Mg2IrH6 (Fm-3m) by DFT-r2SCAN → formation energy -0.29 eV/atom
HfNiBi (Pmma) by DFT-r2SCAN → net magnetic moment 0.00 μB/atom
CaCO3 (P-62c) by optB86b-vdW → density 2.65 g/cm³, energy above competing phases 37 meV/atom; vs experiment: CaCO3 (hexagonal): density = 2.71 g/cm³ (single crystal)
YCuGa (Pnma) by DFT-r2SCAN → shear modulus 53 GPa, Young's modulus 133 GPa
CeRhAl4Si2 (P4/mmm) by DFT-PBE → largest atomic moment 0.58 μB, magnetisation 0.00 T, size of the spin polarisation at Fermi level 0.0 %, lead of parallel spins over the best other order -6 meV per magnetic atom; vs experiment: ordered moment = 1.14 μB (tetragonal KCu4S3 type, for Ce, 3.2 K, neutron powder diffraction)
Y2Pt2Pb (P4/mbm) by DFT-PBE → energy above competing phases -27 meV/atom
RbFeTe2 (C2/m) by r2SCAN+rVV10 → volume 34.3 Å³/atom
CaNi4O8 (R-3m) by r2SCAN+U → density 4.32 g/cm³
ytterbium trihydride (Fm-3m) by DFT-r2SCAN → largest atomic moment 0.50 μB, magnetisation 0.00 T, size of the spin polarisation at Fermi level 0.0 %, lead of parallel spins over the best other order -8 meV per magnetic atom
LiCo3S4 (I-42m) by DFT-r2SCAN → calculated band gap 0.00 eV
vacancy-ordered double perovskite cesium tellurium iodide by optB86b-vdW → density 4.83 g/cm³, energy above competing phases -81 meV/atom; vs experiment: density = 4.83 g/cm³ (K2PtCl6 type, calculated from X-ray cell, X-ray powder diffraction)
bromine (Cmcm) by r2SCAN+rVV10 → volume 31.1 Å³/atom; vs experiment: Br (Cmce): volume = 32.99 Å³/atom (170 K, diffraction)
Li2RuSbO6 (R-3) by DFT-r2SCAN → density 5.05 g/cm³, energy above competing phases 24 meV/atom, cohesive energy 4.54 eV/atom
CaHgF4 (I41/amd) by r2SCAN+rVV10 → bulk modulus 101 GPa
LiCu2TaTe4 (I-42m) by r2SCAN+rVV10 → net magnetic moment 0.00 μB/atom
RaPbO3 (Imma) by DFT-r2SCAN → energy to give off O2 2.15 eV per molecule, mass that the first step gives off as O2 1.4 %